DFT results

crystal, space group, system, method, remark, result, experimental value
ordered In₀.₅Al₀.₅P₀.₂₅Sb₀.₇₅, P3m1, -, PET-OMAD-S (machine-learned potential), -, cell volume per atom 29 Å³/atom, -
cobalt tin hydride CoSnH₃, Cmcm, +1.5% strain applied along the [001] axis, LDA, -, cell volume per atom 10 Å³/atom, -
NaBi₂ intermetallic, Fd3̄m, -, PBE+D3, doubtful, electronic DOS in a window of about ±0.2 eV centered on the Fermi energy 0.643 states/eV per atom, -
tantalum ruthenium nitride Ta₄Ru₂N₃, C2/m, +0.75% biaxial strain parallel to (001), MACE-MPA-0 (machine-learned potential), -, "elastic strain energy 1.427 meV atom⁻¹; average in-plane normal stress (+ tensile, − compressive) 2.397 GPa", -
rutile MgF₂, P4₂/mnm, -3.6% biaxial strain parallel to (001), GW (G0W0@PBE), -, calculated E_gap 11.6 eV, unstrained MgF2 (P42/mnm): band gap 12.4 eV (reflectance)
P, Cmce, -, optB86b-vdW, -, lowest ω_opt(Γ) (< 0 if imaginary) 104.5 cm^-1, -
ordered In₀.₅Ga₀.₅As₀.₇₅Sb₀.₂₅, Amm2, -, PET-OMAD-S (machine-learned potential), -, cell volume per atom 27 Å³/atom, -
cesium lithium antimonide CsLi₂Sb, Fm3̄m, -, r2SCAN, -, harmonic average of the effective mass of holes over crystal directions 0.260 m0, -
GaBN2, P3m1, -, PBEsol, -, S-wave velocity of the polycrystalline material 5.111 km s⁻¹; θ_D from the mean sound velocity 827.4 K, -
FeCo8Ni, P3m1, -, EAM (force field), -, cell volume per atom 11 Å³/atom, -
PbHg₂S₂Se, I4̄m2, -, PBE+D3(BJ), -, calculated lowest direct bandgap 0.558 eV, -
Sn₂Ge₃C₃, P3m1, -, PBE, -, calculated E_gap 0.0 eV, -
Ru2FeV, Fm-3m, -, revPBE, doubtful: it includes the strain energy of another functional's geometry, formation energy -0.1 eV/atom, -
PdSeO₃, -, "2D sheet, ε_biax = -1.5% in plane", r2SCAN, -, IP 5.4 eV, -
Pb₃Se₂Te, P3̄m1, -1.5% biaxial strain parallel to (0001), GFN1-xTB (tight binding), -, "elastic strain energy 3.273 meV atom⁻¹; average in-plane normal stress (+ tensile, − compressive) -1.289 GPa", -
Cs2ClBr, P4/mmm, -, PBEsol, without LO-TO splitting, highest-frequency Γ mode without LO–TO splitting 122 cm^-1, -
lead germanide PbGe₇, P3m1, -, PET-OMAD-S (machine-learned potential), without LO-TO splitting, highest-frequency Γ mode without LO–TO splitting 267 cm^-1, -
SbTaAs2Cl2, P3m1, at 8 GPa, r2SCAN, -, calculated E_gap 0.0 eV, -
hafnium vanadium selenide HfVSe₄, -, 2D sheet, PW91, -, calculated E_gap 0.0 eV, -
hafnium sulfide HfS₂, Pa3̄, -, LDA, -, G_Hill 40.93 GPa; isotropic Young's modulus in the Voigt–Reuss–Hill (VRH) scheme 110.8 GPa; energy relative to the 1T phase 264.3 meV atom⁻¹; Voigt-Reuss-Hill Poisson ratio ν_VRH 0.354; longitudinal acoustic velocity (polycrystalline average) 5.129 km s⁻¹, -
HgCdSTe, R3m, -, MACE-MPA-0 (machine-learned potential), without LO-TO splitting, highest-frequency Γ mode without LO–TO splitting 205 cm^-1, -
rhenium molybdenum oxide Re₂MoO₉, I4/mmm, "ordered, space group I4/mmm, 56% unlike pairs", revPBE+U, doubtful: it includes the strain energy of another functional's geometry, relative energy vs. P4/mmm ordering -2.136 meV atom⁻¹, -
RbAu₄Al₆ intermetallic, P6̄m2, -, vdW-DF, -, electronic DOS in a window of about ±0.4 eV centered on the Fermi energy 0.294 states/eV per atom, -
TaLi₂SbN₄, C2/m, -, MACE-MPA-0 (machine-learned potential), -, bulk modulus K 110 GPa, -